{"formula": "cubic K2ReBr6", "sg": "Fm-3m", "xc": "HSE06@PBE", "remark": "not the ground state", "largest on-site spin moment [μ_B]": 2.209}
{"formula": "RuCoSi2", "sg": "No. 4", "xc": "r2SCAN", "largest on-site spin moment [μ_B]": 0.986}
{"formula": "SrMnBi2", "sg": "No. 129", "xc": "revPBE", "largest on-site spin moment [μ_B]": 3.834, "experiment": "SrMnBi2 (I4/mmm): ordered moment 3.75 μB (for Mn, at 10 K, by neutron diffraction, on a single crystal)"}
{"formula": "AuMnVF6", "sg": "No. 102", "xc": "PBE+U", "largest on-site spin moment [μ_B]": 4.680}
{"formula": "Nb7Mn3Si8", "sg": "No. 65", "xc": "PBE", "largest on-site spin moment [μ_B]": 2.680}
{"formula": "ScNi2VO6", "sg": "P21/m", "xc": "PBE+U", "largest on-site spin moment [μ_B]": 1.780}
{"formula": "Mg7EuRu4Fe", "sg": "Imm2", "xc": "PBE+U", "largest on-site spin moment [μ_B]": 6.750}
{"formula": "MoReS2Se2", "sg": "No. 156", "xc": "HSE06", "remark": "doubtful", "largest on-site spin moment [μ_B]": 0.858}
{"formula": "Fe5Pt3Ni2", "sg": "No. 10", "xc": "LDA", "largest on-site spin moment [μ_B]": 2.593}
{"formula": "NiAs-type chromium monotelluride", "sg": "No. 194", "xc": "HSE06", "largest on-site spin moment [μ_B]": 3.808, "experiment": "ordered moment 2.45 μB (NiAs type, for Cr)"}
{"formula": "WVSTe3", "sg": "P3m1", "xc": "rVV10", "largest on-site spin moment [μ_B]": 0.875}
{"formula": "Cs5Ni2FeO6", "sg": "No. 122", "xc": "r2SCAN", "largest on-site spin moment [μ_B]": 3.770}
{"formula": "Cu2CoSnS4 (CCoTS)", "sg": "No. 42", "case": "+2% [001] uniaxial strain", "xc": "mBJ", "largest on-site spin moment [μ_B]": 2.391}
{"formula": "Fe3B2O6", "sg": "Pnnm", "xc": "PBE+U", "largest on-site spin moment [μ_B]": 3.750}
{"formula": "SrVAs2", "sg": "P21/c", "xc": "vdW-DF-cx", "largest on-site spin moment [μ_B]": 1.260}
{"formula": "MnO (manganese monoxide)", "sg": "No. 166", "xc": "r2SCAN", "largest on-site spin moment [μ_B]": 4.431, "experiment": "ordered moment 4.7 μB (NaCl type, rhombohedrally distorted, for Mn)"}
{"formula": "Mn2PBr", "sg": "No. 8", "xc": "HSE06", "largest on-site spin moment [μ_B]": 4.184}
{"formula": "Li4Co3WO8", "sg": "No. 166", "xc": "PBE+U", "largest on-site spin moment [μ_B]": 2.690}
{"formula": "Ta3VS8", "sg": "P3m1", "xc": "HSE06", "largest on-site spin moment [μ_B]": 1.086}
{"formula": "SrCr4O8", "sg": "No. 166", "xc": "PBE+U", "largest on-site spin moment [μ_B]": 2.870}
{"formula": "antiperovskite Fe3GaN", "case": "AFM, alternating (111) planes", "xc": "revPBE", "largest on-site spin moment [μ_B]": 1.748}
{"formula": "Li4Ag2V3F18", "sg": "No. 12", "xc": "PBE+U", "largest on-site spin moment [μ_B]": 1.010}
{"formula": "rock salt vanadium monoxide", "case": "with the lattice vectors of VN", "xc": "HSE06", "largest on-site spin moment [μ_B]": 2.082}
{"formula": "Ti2NbVO8", "sg": "No. 35", "case": "uniaxial [010] strain of +3.6%, laterally clamped", "xc": "PBE", "largest on-site spin moment [μ_B]": 1.289, "strain energy Es [meV atom⁻¹]": 11.78, "axial stress under uniaxial loading (tensile positive) [GPa]": 9.313}
{"formula": "Co2RhNiP2", "sg": "No. 189", "case": "+1% [0001] uniaxial strain", "xc": "r2SCAN", "largest on-site spin moment [μ_B]": 0.946}
{"formula": "LiHoSe2", "sg": "No. 166", "xc": "PBEsol", "largest on-site spin moment [μ_B]": 3.693}
{"formula": "Pb2MnV6O18", "sg": "No. 146", "xc": "PBE+U", "largest on-site spin moment [μ_B]": 4.540}
{"formula": "FeNiGe2O6", "sg": "R-3", "xc": "PBE", "remark": "not the ground state", "largest on-site spin moment [μ_B]": 3.680}
{"formula": "Zr4Fe2In5", "sg": "No. 10", "xc": "PBE", "largest on-site spin moment [μ_B]": 0.830}
{"formula": "Zr10NiSnSb4", "sg": "No. 97", "xc": "PBE", "largest on-site spin moment [μ_B]": 0.000}
{"formula": "ZrCrCo", "sg": "Amm2", "xc": "PBE", "largest on-site spin moment [μ_B]": 0.450}
{"formula": "Sr2TiCoO6", "sg": "No. 123", "case": "+1.5% [001] uniaxial strain", "xc": "PBEsol", "remark": "doubtful: the k-mesh, or the interpolation on it, may be too coarse", "largest on-site spin moment [μ_B]": 1.266}